DFT results

When ordered Mg0.5Zn0.5Te (P3m1) (+2.4% isotropic strain within the (0001) plane) is calculated with DFT-LDA, the directional harmonic mean hole mass ⟨1/m_h*⟩⁻¹ is 0.309 m_e, the E_strained − E_unstrained is 8.563 meV per atom and the average in-plane normal stress (+ tensile, − compressive) is 1.825 GPa.
We ran SevenNet-0 (machine-learned potential) on TaCuS3 (Pnma) (+1% isotropic strain within the (001) plane) and found that its E_strained − E_unstrained is 0.871 meV per atom and its average in-plane normal stress (+ tensile, − compressive) is 0.693 GPa.
We ran DFT (r2SCAN) on TaYO4 (Cmmm) and found that its density is 6.955 g/cc, its average nearest-neighbor distance ⟨d_NN⟩ is 2.026 Å, its lattice parameter a is 6.923 Å, its length of lattice vector b is 7.139 Å, its lattice parameter c is 3.225 Å and its mean distance d_avg of the 6 nearest atoms from the Y site is 2.242 Å. Experiment gives TaYO4 (phase not stated) a density of 7.5 g/cm³ (Nb-activated phosphor).
When Ga2In2Se3Te (P3m1) (-0.8% isotropic strain within the (0001) plane) is calculated with PET-MAD-S 1.6+D3(BJ) (machine-learned potential), the E_strained − E_unstrained is 1.085 meV per atom and the average in-plane normal stress (+ tensile, − compressive) is -0.764 GPa.
We ran DFT (PBE) on anatase TiO2 (I41/amd) (at 4.5 GPa) and found that its relative enthalpy ΔH vs. the Fd-3m polymorph is -379.9 meV per atom.
We ran GW (G0W0 from LDA) on OsP2 (Pnnm) (lattice parameters set to OsAs2 values) and found that its theoretical band-gap energy is 0.52 eV. As measured, unstrained OsP2 (Pnnm) has an optical gap of 1.2 eV (ceramic, 298 K, approximate, sintered sample, diffuse reflectance).
We ran DFT (PBE) on WZrN (P3m1) (lattice parameters set to ZrWC values) and found that its average nearest-neighbor distance ⟨d_NN⟩ is 2.194 Å and its mean distance d_avg of the 6 nearest atoms from the N site is 2.214 Å.
We ran rev-vdW-DF2 on ordered SnS0.5Se0.5 (Pmn21) and found that its V/N is 26.1 A^3/atom.
When AuTm (Pm-3m) is calculated with PBE+D3+U, the total magnetic moment per atom is 0.73 μB per atom.
When CoPtB2 (I-4m2) (+0.5% isotropic strain within the (001) plane) is calculated with CHGNet 0.3.0 (machine-learned potential), the V/N is 9.5 A^3/atom.
We ran SevenNet-l3i5 (machine-learned potential) on GaInO3 (I4/mcm) and found that its V/N is 11.2 A^3/atom. In experiments on GaInO3 (P63/mmc), the volume is 11.42 Å³/atom (diffraction).
We ran MACE-MPA-0 (machine-learned potential) on ordered Sn0.25Ge0.375Si0.375 (Cm) (+2% uniaxial deformation along [100]) and found that its E_strained − E_unstrained is 2.896 meV per atom and its uniaxial normal stress (compression negative) is 1.855 GPa.
When NiZr2 (I4/mcm) is calculated with PW91, the V/N is 18.4 A^3/atom. Measurements on NiZr2 (I4/mcm) find a volume of 18.47 Å³/atom (diffraction).
When Pd4Gd4Ge3 (C2/c) is calculated with PBE+U, the E_f is -0.87 eV atom⁻¹.
We ran DFT-LDA on Co2FeCrN4 (Cm) (remark: doubtful: it includes the strain energy of another functional's geometry) and found that its E_f is -0.68 eV atom⁻¹.
We ran HSE06@PBE on M'-LuTaO4 (P2/c) (at 5 GPa) and found that its theoretical minimum direct band gap is 6.268 eV.